Simulation summary

We ran PET-MAD-S 1.6 (machine-learned potential) on Ta₂Nb₄AsP₅ (Cm) (+1% uniaxial strain along [010]) and found that its cell volume per atom is 16.2 Å³/atom.

We ran DFT-r2SCAN on ilmenite-type AgBiO₃ (+1.2% uniaxial strain along [0001]) and found that its cell volume per atom is 14.8 Å³/atom. Experimentally, unstrained AgBiO3 (R-3) has a volume of 14.81 Å³/atom (diffraction).

We ran DFT-PBEsol on CoRu₃Ni₂Si₃ (I4̄m2) and found that its cell volume per atom is 13.5 Å³/atom.

When Ta₂N (P3̄m1) is calculated with PET-OMat-S (machine-learned potential), the cell volume per atom is 13.5 Å³/atom.

When TaSiC₂ (P6₃mc) (+2.25% biaxial strain in the (0001) plane) is calculated with DFT-PBE, the cell volume per atom is 12.8 Å³/atom.

We ran DFT-PBE on RuPdSi₄ (R3̄m) (-0.5% biaxial strain in the (0001) plane) and found that its cell volume per atom is 15.6 Å³/atom.

We ran DFT-PBEsol on TiTa3Mo4 (Cmm2) (-0.5% biaxial strain in the (010) plane) and found that its cell volume per atom is 16.1 Å³/atom.

When ZnS (P6₃mc) (+1.5% uniaxial strain along [0001]) is calculated with PET-MAD-S 1.6 (machine-learned potential), the cell volume per atom is 19.7 Å³/atom. Experimentally, unstrained ZnS (16-layer polytype, P63mc) has a volume of 19.78 Å³/atom (diffraction).

We ran SevenNet-l3i5 (machine-learned potential) on L12 Fe₃Pt (Pm3̄m) and found that its cell volume per atom is 13.1 Å³/atom. Experimentally, it has a volume of 12.97 Å³/atom (diffraction).

When Ti₃Al (P6₃/mmc) is calculated with DFT-PBEsol, the cell volume per atom is 16.1 Å³/atom. In the lab, it shows a volume of 16.72 Å³/atom (300 K, diffraction).

We ran DFT-PBE on SrZrPd₄Ga₄ (P4mm) (-3% biaxial strain in the (001) plane) and found that its cell volume per atom is 18.5 Å³/atom.

We ran PET-MAD-S 1.6 (machine-learned potential) on Cs2AgBiBr6 (Fm-3m) (-1.5% uniaxial strain along [111]) and found that its cell volume per atom is 36.2 Å³/atom.